First-principles data

Formula, Space group, Functional, Result, measured
MgGa2SnN4, I-42m, GW (G0W0@HSE06), computed VBM–CBM gap 2.99 eV, -
pseudowollastonite-type SrSiO3, -, r2SCAN, volume per atom 14.9 Å³ per atom, "volume = 14.92 Å³/atom (293 K, diffraction)"